Relaxed structures from a DFT study of interstitial Mn in CdS (P63mc)

They can include metastable forms and reference structures, such as a clean host or a free molecule. Learned potentials proposed many of the starting structures, and made any amorphous part.

A periodic cell (Cd24MnS24, charge +2, atomic moments summing to 4.6 μB), relaxed in r2SCAN+rVV10 with forces of up to 0.18 eV/Å left:
49
Lattice="8.2872 0 -6.7361 -4.1436 7.1769 -6.7361 4.1436 7.1769 6.7361" pbc="T T T"
Cd 4.109 4.817 -10.074
Cd 6.184 8.288 -10.067
Cd 2.145 8.352 -10.069
S 4.193 4.741 -7.561
S 2.022 8.273 -7.561
S 6.169 8.388 -7.557
Cd -0.019 9.499 -6.796
Cd 2.116 5.896 -6.703
Cd 6.204 6.006 -6.706
Cd 4.063 9.492 -6.703
Cd 8.276 2.534 -6.624
Cd -1.922 5.845 -6.618
Cd 6.034 13.025 -6.622
S 4.32 2.45 -4.269
S -0.011 9.344 -4.271
S 8.122 9.652 -4.274
S 2.089 5.904 -4.179
S 6.257 5.989 -4.181
S 4.098 9.559 -4.179
S 8.334 2.407 -4.15
S -2.056 5.901 -4.141
S 6.164 13.15 -4.148
Cd 2.299 1.281 -3.538
Cd 10.141 8.493 -3.546
Cd -0.018 11.674 -3.545
Cd 0.04 4.716 -3.331
Cd 4.195 4.815 -3.336
Cd 8.319 4.811 -3.336
Cd 2.106 8.278 -3.334
Cd 6.145 8.355 -3.334
Cd 4.088 11.933 -3.339
S 1.939 1.081 -0.917
S 10.451 8.275 -0.912
S -0.017 12.058 -0.909
S 4.065 4.718 -0.796
S 8.183 4.71 -0.808
S 0.004 4.835 -0.804
S 6.257 8.29 -0.793
S 2.07 8.398 -0.794
S 4.201 11.86 -0.81
Cd 8.307 9.536 -0.057
Cd -0.038 9.55 -0.062
Cd 6.133 5.906 0.059
Cd 2.065 6.014 0.059
Cd 4.193 9.486 0.06
S 2.144 6.014 2.627
S 6.133 5.984 2.626
S 4.156 9.462 2.631
Mn 4.114 7.138 4.838

A periodic cell (Cd48MnS48, charge +2, atomic moments summing to 4.6 μB), relaxed in r2SCAN+rVV10:
97
Lattice="0 0 13.4722 12.4308 7.1769 0 0 14.3539 0" pbc="T T T"
Cd 2.071 5.985 0.024
Cd 6.207 5.97 0.016
Cd 4.15 9.56 0.019
S 4.147 16.564 2.449
S 12.277 16.837 2.448
S 0.051 2.413 2.494
S 10.325 6.013 2.494
S 8.441 9.654 2.452
S 2.071 13.107 2.494
S 6.226 13.112 2.49
S 10.402 13.181 2.491
S 8.251 16.764 2.491
S 2.159 6.034 2.612
S 6.141 6.018 2.601
S 4.151 9.479 2.604
Cd 4.147 4.529 3.179
Cd 1.86 8.512 3.179
Cd 6.434 8.485 3.185
Cd 0.03 4.8 3.321
Cd 8.272 4.795 3.322
Cd 10.442 8.383 3.348
Cd 4.152 11.937 3.321
Cd 8.333 12.023 3.345
Cd 2.042 15.477 3.348
Cd 6.257 15.482 3.345
Cd 10.287 15.55 3.345
Cd 12.391 19.206 3.348
Mn 4.125 7.164 4.734
S 4.136 4.923 5.802
S 2.194 8.297 5.803
S 6.078 8.286 5.801
S 2.053 1.239 5.876
S 10.32 8.334 5.875
S 0.046 11.944 5.875
S 8.234 11.941 5.872
S 12.382 11.932 5.857
S 4.142 12.009 5.857
S 10.394 15.508 5.873
S 6.224 15.598 5.873
S 8.329 19.107 5.858
Cd 4.138 2.391 6.699
Cd 0 9.563 6.7
Cd 8.274 9.558 6.694
Cd 12.374 9.55 6.723
Cd 10.314 13.114 6.721
Cd 2.082 13.205 6.723
Cd 6.202 13.209 6.72
Cd 8.338 16.725 6.72
Cd 10.396 20.294 6.721
Cd 1.931 5.899 6.841
Cd 6.342 5.892 6.838
Cd 4.141 9.719 6.837
S 4.142 2.42 9.22
S 0.029 9.548 9.22
S 8.258 9.546 9.216
S 12.424 9.577 9.243
S 10.365 13.138 9.242
S 2.087 13.153 9.243
S 6.203 13.155 9.242
S 8.297 16.752 9.241
S 10.353 20.318 9.242
S 2.067 5.977 9.324
S 6.216 5.969 9.322
S 4.147 9.567 9.322
Cd 2.067 1.196 10.041
Cd 10.356 8.363 10.04
Cd 0.007 11.958 10.041
Cd 8.279 11.953 10.04
Cd 10.364 15.537 10.041
Cd 6.22 15.553 10.04
Cd 6.225 8.367 10.147
Cd 12.41 11.946 10.132
Cd 4.147 11.98 10.13
Cd 8.308 19.121 10.129
Cd 4.139 4.77 10.151
Cd 2.067 8.376 10.151
S 10.375 8.366 12.574
S 8.287 11.969 12.574
S 2.057 15.53 12.575
S 6.226 15.536 12.574
S 10.343 15.537 12.574
S 12.423 19.151 12.575
S 0.014 4.788 12.662
S 4.133 4.769 12.685
S 8.274 4.788 12.659
S 2.064 8.378 12.685
S 6.225 8.367 12.681
S 4.142 11.941 12.66
Cd 0.004 2.376 13.425
Cd 10.365 5.988 13.425
Cd 8.331 9.586 13.375
Cd 2.058 13.152 13.425
Cd 6.225 13.159 13.42
Cd 10.345 13.156 13.421
Cd 4.139 16.687 13.371
Cd 8.286 16.729 13.421
Cd 12.383 16.769 13.37

A periodic cell (Cd24MnS24, charge +2, atomic moments summing to 4.6 μB), relaxed in r2SCAN+rVV10 with forces of up to 0.19 eV/Å left:
49
Lattice="8.2872 0 -6.7361 -4.1436 7.1769 -6.7361 4.1436 7.1769 6.7361" pbc="T T T"
Mn 0.025 7.143 -8.667
S 1.957 8.246 -7.666
S 4.181 4.664 -7.553
S 6.172 8.259 -7.579
Cd 4.156 9.509 -6.797
Cd 6.241 5.878 -6.723
Cd 8.218 9.48 -6.721
Cd 6.152 13.075 -6.701
Cd 2.2 5.848 -6.646
S 8.459 2.421 -4.296
S 4.131 9.357 -4.277
S -2.133 5.935 -4.175
S 2.093 5.882 -4.168
S 6.217 5.887 -4.197
S 0.035 9.544 -4.168
S 8.246 9.528 -4.198
S 4.164 2.239 -4.128
S 6.134 13.136 -4.127
Cd 6.448 1.243 -3.554
Cd 4.106 11.697 -3.544
Cd 4.176 4.678 -3.356
Cd -0.034 4.796 -3.366
Cd 8.326 4.791 -3.367
Cd -2.007 8.313 -3.355
Cd 2.05 8.265 -3.355
Cd 6.241 8.262 -3.356
Cd 10.3 8.333 -3.363
Cd 0.004 11.943 -3.346
Cd 8.233 11.896 -3.345
S 2.189 1.069 -0.945
S 0.041 4.736 -0.85
S 4.125 12.059 -0.932
S 8.226 4.717 -0.827
S 4.136 4.782 -0.829
S 10.395 8.279 -0.821
S 2.032 8.366 -0.842
S 6.21 8.362 -0.817
S -0.084 11.873 -0.819
Cd 0.007 2.358 -0.084
Cd 4.111 9.528 -0.08
Cd 2.07 5.98 0.009
Cd 6.194 5.97 0.016
Cd 8.323 9.461 0.038
Cd 4.133 2.48 0.092
Cd 1.917 13.034 0.08
S 4.004 9.624 2.448
S 2.103 5.961 2.533
S 6.252 5.967 2.581
Cd 6.021 8.432 3.173

A periodic cell (Cd48MnS48, charge +2, atomic moments summing to 4.6 μB), relaxed in r2SCAN+rVV10:
97
Lattice="0 0 13.4722 12.4308 7.1769 0 0 14.3539 0" pbc="T T T"
Cd 4.145 2.556 0.105
Cd 1.925 13.079 0.097
Cd 6.36 13.075 0.103
S 0.031 2.378 2.478
S 2.089 5.986 2.511
S 6.201 5.987 2.508
S 4.145 9.606 2.479
S 8.298 9.581 2.509
S 10.356 13.143 2.511
S 8.26 16.732 2.484
S 12.423 16.755 2.508
S 10.362 20.325 2.504
S 2.072 13.16 2.579
S 6.214 13.159 2.584
S 4.145 16.743 2.585
Cd 0.013 4.784 3.311
Cd 8.277 4.787 3.309
Cd 2.072 8.384 3.312
Cd 6.219 8.385 3.311
Cd 10.368 8.369 3.309
Cd 10.354 15.542 3.31
Cd 2.063 1.202 3.41
Cd 4.146 4.809 3.391
Cd 8.308 11.949 3.391
Cd 4.142 11.953 3.409
Cd 6.226 15.555 3.412
Cd 12.406 19.127 3.382
S 8.287 4.804 5.841
S 2.06 8.363 5.844
S 6.223 8.365 5.843
S 10.344 8.373 5.841
S 12.426 11.982 5.844
S 10.372 15.546 5.843
S 2.069 1.202 5.945
S 4.142 4.764 5.922
S 0.006 11.968 5.913
S 4.139 11.961 5.943
S 8.27 11.972 5.923
S 6.219 15.55 5.947
Cd 4.141 9.526 6.637
Cd 12.389 9.598 6.633
Cd 8.327 16.774 6.629
Cd 2.063 5.984 6.69
Cd 6.221 5.986 6.688
Cd 10.349 5.992 6.685
Cd 0.001 9.559 6.688
Cd 8.282 9.561 6.687
Cd 2.062 13.157 6.74
Cd 10.364 13.167 6.69
Cd 6.212 13.156 6.757
Cd 4.146 16.744 6.758
S 2.076 5.935 9.231
S 6.218 5.938 9.23
S 10.394 6.011 9.226
S 4.149 9.401 9.191
S 0.047 9.584 9.229
S 8.251 9.589 9.229
S 12.288 9.663 9.188
S 10.323 13.182 9.232
S 8.454 16.838 9.185
S 2.133 13.197 9.326
S 6.137 13.203 9.346
S 4.155 16.646 9.349
Cd 1.864 1.31 9.901
Cd 4.127 11.726 9.909
Cd 6.45 15.669 9.906
Cd 4.148 4.756 10.061
Cd 8.326 4.854 10.083
Cd 2.043 8.306 10.088
Cd 6.257 8.309 10.086
Cd 10.291 8.38 10.082
Cd 0.007 11.967 10.056
Cd 8.27 11.97 10.061
Cd 12.398 12.034 10.089
Cd 10.445 15.548 10.091
Mn 4.167 14.371 11.491
S 4.142 12.12 12.536
S 2.207 15.476 12.533
S 6.098 15.48 12.543
S 0.052 4.766 12.617
S 4.144 4.839 12.594
S 8.236 4.767 12.612
S 10.405 8.345 12.611
S 2.068 8.428 12.616
S 6.221 8.428 12.614
S 8.337 11.932 12.595
S 10.318 15.516 12.618
S 12.379 19.11 12.591
Cd 0.025 2.382 13.431
Cd 4.145 9.6 13.431
Cd 8.277 16.742 13.438
Cd 2.082 6.037 13.463
Cd 6.207 6.038 13.46
Cd 8.339 9.546 13.461
Cd 10.404 13.122 13.464
Cd 12.383 16.725 13.461
Cd 10.313 20.306 13.456

A periodic cell (Cd48MnS48, charge +2, atomic moments summing to 4.6 μB), relaxed in r2SCAN+rVV10:
97
Lattice="0 0 13.4722 12.4308 7.1769 0 0 14.3539 0" pbc="T T T"
Cd 4.128 2.383 0.006
Cd 2.048 5.983 0.036
Cd 6.203 6.001 0.025
Cd 4.128 9.603 0.043
Cd 8.288 9.59 0.007
Cd 12.41 16.764 0.025
S 4.132 2.414 2.541
S 10.371 5.996 2.45
S 8.262 9.572 2.542
S 12.408 9.563 2.452
S 2.031 13.197 2.453
S 6.215 13.19 2.456
S 10.314 13.18 2.458
S 8.287 16.751 2.454
S 2.048 5.979 2.577
S 6.205 5.997 2.565
S 0.027 9.562 2.562
S 4.13 9.605 2.583
Cd 12.353 11.946 3.239
Cd 4.12 12.054 3.239
Cd 8.319 19.138 3.243
Cd 2.042 1.215 3.314
Cd 10.355 8.373 3.304
Cd 8.262 11.983 3.313
Cd 6.224 15.567 3.307
Cd 10.344 15.562 3.308
Cd 12.422 19.156 3.31
Cd 4.133 4.79 3.377
Cd 2.086 8.366 3.414
Cd 6.2 8.391 3.384
S 10.295 8.332 5.847
S 12.22 11.865 5.789
S 4.121 12.205 5.792
S 6.225 15.623 5.849
S 8.434 19.058 5.793
S 2.048 1.272 5.854
S 0.044 11.922 5.854
S 8.213 11.938 5.855
S 10.408 15.528 5.853
S 4.128 4.886 5.964
S 2.211 8.288 6.024
S 6.101 8.332 5.975
Cd 6.433 5.851 6.55
Cd 4.159 9.904 6.541
Cd 1.812 5.781 6.551
Cd 4.142 2.421 6.683
Cd 0.052 9.532 6.693
Cd 12.352 9.501 6.702
Cd 8.248 9.55 6.685
Cd 10.242 13.162 6.71
Cd 2.001 13.257 6.709
Cd 6.24 13.256 6.709
Cd 8.342 16.694 6.705
Cd 10.438 20.317 6.698
Mn 4.073 7.236 7.928
S 2.18 6.066 9.147
S 6.045 6.09 9.133
S 4.126 9.455 9.144
S 0.031 2.426 9.224
S 10.307 6.029 9.221
S 8.313 9.605 9.213
S 2.037 13.132 9.232
S 6.207 13.13 9.232
S 10.371 13.211 9.232
S 4.134 16.716 9.212
S 8.232 16.79 9.227
S 12.385 16.781 9.221
Cd 8.236 4.832 10.031
Cd 12.423 11.988 10.049
Cd 10.385 8.422 10.066
Cd 4.121 11.971 10.053
Cd 8.315 11.988 10.071
Cd 2.07 15.522 10.067
Cd 6.199 15.523 10.071
Cd 10.309 15.608 10.079
Cd 12.359 19.167 10.074
Cd 4.128 4.666 10.173
Cd 1.946 8.455 10.189
Cd 6.311 8.465 10.173
S 2.067 1.214 12.588
S 0.007 4.818 12.571
S 8.236 4.827 12.557
S 10.336 8.399 12.587
S 4.12 11.951 12.575
S 8.273 11.961 12.592
S 6.191 15.569 12.593
S 10.356 15.584 12.6
S 12.404 19.132 12.595
S 4.127 4.795 12.664
S 2.065 8.383 12.675
S 6.195 8.398 12.663
Cd 10.339 6 13.385
Cd 12.418 9.584 13.388
Cd 2.04 13.173 13.39
Cd 6.2 13.171 13.392
Cd 10.337 13.18 13.393
Cd 8.27 16.774 13.39

A periodic cell (Cd24MnS24, charge +2, atomic moments summing to 4.6 μB), relaxed in r2SCAN+rVV10:
49
Lattice="8.2872 0 -6.7361 -4.1436 7.1769 -6.7361 4.1436 7.1769 6.7361" pbc="T T T"
Mn 4.215 7.216 -12.255
S 4.211 4.725 -7.542
S 1.986 8.348 -7.55
S 6.214 8.446 -7.543
Cd 2.186 5.979 -6.718
Cd 6.177 6.064 -6.716
Cd -0.092 9.541 -6.693
Cd 4.072 9.496 -6.723
Cd 8.305 9.613 -6.698
S 8.299 2.265 -4.319
S -2.165 6.073 -4.322
S 6.412 13.255 -4.333
S 4.078 2.415 -4.153
S 6.201 5.943 -4.205
S 2.09 6.059 -4.207
S 8.319 9.512 -4.17
S 0.073 9.623 -4.169
S 4.228 9.58 -4.215
Cd 8.283 4.763 -3.458
Cd 0.022 4.859 -3.468
Cd 4.257 11.977 -3.478
Cd 2.027 1.218 -3.286
Cd 6.12 1.274 -3.303
Cd 4.113 4.811 -3.329
Cd 6.245 8.322 -3.337
Cd 10.382 8.337 -3.311
Cd 2.151 8.436 -3.331
Cd -1.938 8.456 -3.289
Cd 8.332 11.841 -3.295
Cd 0.076 12 -3.318
S 8.123 4.671 -0.924
S -0.003 5.025 -0.932
S 4.371 11.86 -0.938
S 4.077 4.745 -0.801
S 6.263 8.309 -0.808
S 2.093 8.449 -0.804
S 1.921 1.125 -0.697
S 10.438 8.316 -0.734
S 0.026 12.058 -0.741
Cd -0.056 2.716 -0.186
Cd 10.14 5.822 -0.185
Cd 2.353 12.982 -0.191
Cd 6.131 5.939 0.044
Cd 2.111 6.075 0.041
Cd 4.218 9.504 0.044
Cd 8.306 9.507 0.053
S 2.103 5.947 2.58
S 6.295 6.015 2.583
S 4.121 9.612 2.584

A periodic cell (Cd24MnS24, charge +2, net moment 5 μB), relaxed in HSE06 with forces of up to 0.16 eV/Å left:
49
Lattice="8.2872 0 -6.7361 -4.1436 7.1769 -6.7361 4.1436 7.1769 6.7361" pbc="T T T"
Mn 4.271 7.251 -12.1
S 4.185 4.742 -7.529
S 2 8.37 -7.539
S 6.205 8.423 -7.529
Cd 2.156 5.998 -6.713
Cd 6.179 6.038 -6.714
Cd 4.086 9.533 -6.728
Cd 8.302 9.588 -6.708
S 8.305 2.293 -4.285
S -2.14 6.063 -4.291
S 6.425 13.27 -4.32
S 6.215 5.952 -4.201
S 2.104 6.056 -4.201
S 8.317 9.53 -4.182
S 0.075 9.619 -4.174
S 4.226 9.593 -4.215
S 4.076 2.415 -4.147
Cd 4.238 11.978 -3.455
Cd 0.069 4.836 -3.43
Cd 8.306 4.82 -3.421
Cd 6.248 8.337 -3.351
Cd 0.084 12 -3.35
Cd 2.022 1.213 -3.285
Cd 6.114 1.287 -3.287
Cd 4.131 4.812 -3.331
Cd 2.156 8.437 -3.337
Cd -1.915 8.469 -3.26
Cd 8.336 11.838 -3.275
S 8.189 4.715 -0.897
S -0.003 4.98 -0.906
S 4.332 11.891 -0.92
S 4.098 4.751 -0.803
S 6.24 8.32 -0.822
S 2.092 8.433 -0.811
S 10.385 8.355 -0.77
S 0.027 12.01 -0.784
S 1.92 1.129 -0.69
Cd -0.088 2.67 -0.173
Cd 10.216 5.88 -0.181
Cd 2.293 12.978 -0.183
Cd 4.051 2.37 0.039
Cd 6.159 5.95 0.023
Cd 2.115 6.056 0.024
Cd 4.2 9.52 0.025
Cd 8.264 9.522 0.057
S 2.118 5.966 2.563
S 6.301 6.02 2.566
S 4.13 9.616 2.569
Cd 2.094 8.357 3.398

A periodic cell (Cd24MnS24, charge +1, net moment 4 μB), relaxed in HSE06:
49
Lattice="8.2872 0 -6.7361 -4.1436 7.1769 -6.7361 4.1436 7.1769 6.7361" pbc="T T T"
Mn 4.185 7.203 -11.334
S 4.119 4.766 -7.456
S 2.056 8.384 -7.457
S 6.232 8.358 -7.448
Cd 6.213 5.947 -6.69
Cd 2.038 5.976 -6.691
Cd 4.149 9.57 -6.696
S 8.293 2.348 -4.197
S 4.126 2.424 -4.202
S -2.102 6.006 -4.214
S 2.053 6.008 -4.166
S 6.224 5.957 -4.165
S 8.296 9.545 -4.193
S 0.039 9.587 -4.198
S 4.185 9.593 -4.17
S 6.288 13.201 -4.209
Cd 4.124 4.807 -3.355
Cd 6.233 8.349 -3.357
Cd 2.112 8.405 -3.355
Cd 4.12 11.964 -3.351
Cd 0.052 4.746 -3.338
Cd 8.316 4.845 -3.338
Cd 6.077 1.288 -3.192
Cd -1.91 8.459 -3.177
Cd 8.307 11.808 -3.189
S 2.08 1.212 -0.893
S 10.325 8.361 -0.887
S 0.003 11.931 -0.889
S -0.029 4.759 -0.826
S 4.136 4.782 -0.829
S 8.296 4.762 -0.826
S 2.066 8.362 -0.83
S 6.204 8.365 -0.832
S 4.138 11.975 -0.836
Cd -0.02 2.348 -0.076
Cd 10.378 5.972 -0.081
Cd 2.047 13.174 -0.089
Cd 4.096 2.408 0.01
Cd 2.054 5.966 -0.035
Cd 6.213 5.971 -0.037
Cd 8.28 9.517 0.007
Cd 0.035 9.586 0.017
Cd 4.135 9.568 -0.039
S 2.088 5.953 2.502
S 6.257 6.006 2.5
S 4.124 9.586 2.498
Cd 4.191 4.812 3.319
Cd 2.088 8.341 3.322
Cd 6.195 8.396 3.316

A periodic cell (Cd24MnS24, charge +2, net moment 5 μB), relaxed in HSE06:
49
Lattice="8.2872 0 -6.7361 -4.1436 7.1769 -6.7361 4.1436 7.1769 6.7361" pbc="T T T"
Mn 4.164 7.193 -12.416
S 4.232 4.736 -7.543
S 1.999 8.348 -7.545
S 6.236 8.47 -7.541
Cd 4.195 2.345 -6.668
Cd 2.202 5.977 -6.716
Cd 6.188 6.091 -6.711
Cd 4.084 9.492 -6.715
Cd -0.06 9.562 -6.669
Cd 8.322 9.635 -6.668
S 8.292 2.254 -4.329
S -2.177 6.09 -4.331
S 6.39 13.24 -4.326
S 6.196 5.958 -4.199
S 2.089 6.052 -4.204
S 4.217 9.572 -4.203
S 4.097 2.418 -4.142
S 8.324 9.52 -4.14
S 0.063 9.627 -4.144
Cd 8.265 4.747 -3.471
Cd 0.005 4.876 -3.474
Cd 4.245 11.966 -3.471
Cd 2.042 1.22 -3.3
Cd 6.135 1.258 -3.302
Cd 4.115 4.812 -3.32
Cd 6.242 8.333 -3.32
Cd 10.392 8.344 -3.297
Cd 2.137 8.426 -3.323
Cd -1.966 8.451 -3.297
Cd 8.332 11.865 -3.3
Cd 0.055 12.005 -3.301
S 8.101 4.662 -0.929
S 0.003 5.042 -0.932
S 4.38 11.864 -0.931
S 4.077 4.762 -0.789
S 6.288 8.324 -0.787
S 2.102 8.467 -0.79
S 1.953 1.147 -0.707
S 10.484 8.302 -0.705
S 0.028 12.102 -0.708
Cd -0.012 2.746 -0.18
Cd 10.094 5.8 -0.17
Cd 2.389 13.013 -0.186
Cd 6.128 5.954 0.056
Cd 2.113 6.094 0.054
Cd 4.233 9.509 0.056
S 2.087 5.955 2.597
S 6.281 6.007 2.598
S 4.131 9.618 2.598

A periodic cell (Cd24MnS24, charge +2, net moment 5 μB), relaxed in DD-RSH-CAM:
49
Lattice="8.2872 0 -6.7361 -4.1436 7.1769 -6.7361 4.1436 7.1769 6.7361" pbc="T T T"
Mn 4.163 7.191 -12.423
S 4.238 4.727 -7.541
S 1.99 8.348 -7.544
S 6.238 8.477 -7.541
Cd 4.201 2.336 -6.668
Cd 2.21 5.978 -6.716
Cd 6.184 6.096 -6.71
Cd 4.08 9.488 -6.715
Cd -0.069 9.56 -6.667
Cd 8.324 9.646 -6.67
S 8.292 2.263 -4.336
S -2.17 6.083 -4.339
S 6.379 13.233 -4.328
S 6.196 5.954 -4.199
S 2.089 6.055 -4.204
S 4.219 9.571 -4.204
S 4.094 2.415 -4.14
S 8.326 9.519 -4.139
S 0.06 9.628 -4.14
Cd 8.268 4.744 -3.476
Cd 0.002 4.878 -3.48
Cd 4.245 11.967 -3.475
Cd 2.038 1.222 -3.294
Cd 6.136 1.259 -3.302
Cd 4.114 4.81 -3.322
Cd 6.243 8.331 -3.323
Cd 10.388 8.343 -3.283
Cd -1.969 8.447 -3.299
Cd 2.137 8.428 -3.325
Cd 8.332 11.865 -3.299
Cd 0.056 12.004 -3.288
S 8.083 4.652 -0.937
S 0.004 5.069 -0.939
S 4.403 11.852 -0.937
S 4.074 4.76 -0.788
S 6.291 8.321 -0.788
S 2.102 8.472 -0.791
S 1.944 1.141 -0.702
S 10.498 8.299 -0.688
S 0.029 12.117 -0.693
Cd -0.01 2.77 -0.195
Cd 10.077 5.792 -0.18
Cd 2.407 13 -0.201
Cd 6.124 5.953 0.059
Cd 2.118 6.1 0.057
Cd 4.235 9.504 0.059
S 2.094 5.956 2.604
S 6.277 6.01 2.604
S 4.124 9.615 2.604

A periodic cell (Cd24MnS24, charge +1, net moment 4 μB), relaxed in DD-RSH-CAM:
49
Lattice="8.2872 0 -6.7361 -4.1436 7.1769 -6.7361 4.1436 7.1769 6.7361" pbc="T T T"
Mn 4.136 7.179 -12.406
S 4.216 4.709 -7.515
S 1.97 8.327 -7.517
S 6.225 8.47 -7.52
Cd 2.176 5.95 -6.71
Cd 6.17 6.082 -6.714
Cd 4.062 9.476 -6.709
Cd 4.175 2.317 -6.644
Cd -0.078 9.562 -6.645
Cd 8.316 9.623 -6.643
S 8.288 2.253 -4.302
S -2.179 6.072 -4.296
S 6.37 13.228 -4.289
S 6.186 5.946 -4.197
S 2.069 6.043 -4.194
S 4.214 9.566 -4.194
S 4.082 2.406 -4.118
S 8.329 9.502 -4.115
S 0.065 9.637 -4.118
Cd 8.252 4.731 -3.452
Cd -0.017 4.862 -3.454
Cd 4.232 11.963 -3.45
Cd 6.127 1.259 -3.275
Cd 4.099 4.813 -3.321
Cd 6.234 8.319 -3.317
Cd 2.139 8.416 -3.316
Cd -1.958 8.45 -3.28
Cd 8.319 11.847 -3.274
Cd 2.029 1.217 -3.249
Cd 10.389 8.319 -3.249
Cd 0.053 12.01 -3.247
S 8.05 4.641 -0.918
S -0.01 5.046 -0.918
S 4.364 11.829 -0.913
S 4.049 4.754 -0.785
S 6.273 8.301 -0.781
S 2.091 8.456 -0.78
S 1.934 1.132 -0.667
S 10.475 8.276 -0.662
S 0.006 12.101 -0.661
Cd -0.026 2.756 -0.138
Cd 10.04 5.767 -0.117
Cd 2.391 12.987 -0.127
Cd 6.095 5.94 0.085
Cd 2.095 6.085 0.082
Cd 4.223 9.484 0.087
S 2.082 5.938 2.623
S 6.268 6.009 2.623
S 4.117 9.6 2.626
